## H6Rb2Si (space group Fm-3m)
HSE06 results
D_calc: 2.518 g/cm³
average nearest-neighbor distance: 1.896 Å
unit-cell parameter a: 8.148 Å
mean distance d_avg of the 12 nearest atoms from the Rb site: 2.913 Å
expt.: a = 8.157 Å (powder X-ray diffraction)

## Al4Cu4La3 (space group I-43m)
PBEsol results
D_calc: 5.913 g/cm³
average nearest-neighbor distance: 2.576 Å
unit-cell parameter a: 7.591 Å
mean distance d_avg of the 4 nearest atoms from the Al site: 2.516 Å

## MnRu5 (space group Amm2)
PBEsol results
D_calc: 12.04 g/cm³
average nearest-neighbor distance: 2.591 Å
unit-cell parameter a: 4.195 Å
cell parameter along the b axis: 2.670 Å
cell length c: 13.80 Å
mean distance d_avg of the 12 nearest atoms from the Ru site: 2.636 Å

## Co3Ni5 (space group I-4m2)
PBEsol results
D_calc: 9.386 g/cm³
average nearest-neighbor distance: 2.429 Å
unit-cell parameter a: 3.476 Å
cell length c: 13.77 Å
mean distance d_avg of the 12 nearest atoms from the Co site: 2.448 Å

## P3AsS6 (space group P21/m)
rev-vdW-DF2 results
D_calc: 2.898 g/cm³
average nearest-neighbor distance: 2.239 Å
unit-cell parameter a: 10.60 Å
cell parameter along the b axis: 3.460 Å
cell length c: 11.62 Å
interaxial angle β in the conventional cell: 104.5 deg

## HfMg3Zr2 (space group I4/mmm)
r2SCAN results
D_calc: 5.586 g/cm³
average nearest-neighbor distance: 3.023 Å
unit-cell parameter a: 4.947 Å
cell length c: 21.08 Å
mean distance d_avg of the 8 nearest atoms from the Mg site: 3.034 Å

## Mo15Ta (space group Pm-3m), (001) biaxial strain, ε = +0.5%
r2SCAN results
D_calc: 10.60 g/cm³
average nearest-neighbor distance: 2.734 Å
shortest bond length from Ta to its first coordination sphere: 2.758 Å
d_max from Ta to its first coordination shell: 2.758 Å
out-of-plane strain normal to (001): -0.277 %

## AgF3K2 (space group P-3m1)
HSE06 results
D_calc: 3.752 g/cm³
average nearest-neighbor distance: 2.597 Å
unit-cell parameter a: 3.724 Å
cell length c: 8.956 Å
mean distance d_avg of the 6 nearest atoms from the K site: 2.660 Å

## Cd2PbSe4Zn (space group P1), ordered P1 structure with 54% unlike-atom pairs
HSE06 results
D_calc: 6.023 g/cm³
average nearest-neighbor distance: 2.590 Å
unit-cell parameter a: 7.337 Å
cell parameter along the b axis: 8.421 Å
cell length c: 8.579 Å

## MoRu3NiSi7 (space group Pmm2)
r2SCAN results
D_calc: 6.132 g/cm³
average nearest-neighbor distance: 2.405 Å
unit-cell parameter a: 3.744 Å
cell parameter along the b axis: 8.109 Å
cell length c: 5.837 Å
mean distance d_avg of the 8 nearest atoms from the Ru site: 2.460 Å

## CKNTe (space group Pbcm)
PBEsol results
D_calc: 3.216 g/cm³
average nearest-neighbor distance: 1.825 Å
unit-cell parameter a: 7.317 Å
cell length c: 7.934 Å

## B2MoV (space group Amm2)
r2SCAN results
D_calc: 7.228 g/cm³
average nearest-neighbor distance: 2.047 Å
unit-cell parameter a: 3.024 Å
cell parameter along the b axis: 3.102 Å
cell length c: 8.253 Å
mean distance d_avg of the 7 nearest atoms from the Mo site: 2.318 Å

## ordered Cs0.5K1.5S (space group Fmmm)
HSE06 results
D_calc: 2.342 g/cm³
average nearest-neighbor distance: 3.262 Å
unit-cell parameter a: 10.77 Å
cell parameter along the b axis: 10.83 Å
cell length c: 15.29 Å

## CHfMoN (space group R3m)
r2SCAN results
D_calc: 11.24 g/cm³
average nearest-neighbor distance: 2.193 Å
unit-cell parameter a: 3.151 Å
cell length c: 15.48 Å
mean distance d_avg of the 6 nearest atoms from the Hf site: 2.232 Å

## Cr2N5Nb2W (space group Imm2)
PBEsol results
D_calc: 9.391 g/cm³
average nearest-neighbor distance: 2.087 Å
unit-cell parameter a: 2.991 Å
cell parameter along the b axis: 4.200 Å
cell length c: 15.30 Å
mean distance d_avg of the 6 nearest atoms from the W site: 2.157 Å

## Pt7Co4 (space group P-1)
r2SCAN results
D_calc: 17.19 g/cm³
average nearest-neighbor distance: 2.657 Å
unit-cell parameter a: 4.680 Å
cell parameter along the b axis: 4.681 Å
cell length c: 7.202 Å
mean distance d_avg of the 12 nearest atoms from the Co site: 2.704 Å